Calculated properties

crystal; symmetry; case; functional; result; expt.
LaSc3; Cmmm, orthorhombic; -; HSE; theoretical energy gap 0.00 eV; -
BaFI; P-6m2, hexagonal; -; PET-OMAD-S (machine-learned potential); "orientation-averaged phonon thermal conductivity at 300 K 1.679 W/(m·K); lattice contribution to the thermal conductivity normal to the c axis at 300 K 1.826 W/(m·K); c-axis lattice thermal conductivity at 300 K 1.385 W/(m·K); mean κ_lat of the monoisotopic crystal at T = 300 K 1.681 W/(m·K)"; -
SrNb2O6; C2/m, monoclinic; -; HSE; theoretical energy gap 5.21 eV; SrNb2O6 (P21/c): band gap 4.18 eV (powder, UV-vis diffuse reflectance absorption edge)
CaHOF; R3m, rhombohedral; biaxial ε_∥ = +0.8%, (0001) plane; SevenNet-l3i5 (machine-learned potential); mean atomic volume 14.1 A^3/atom; -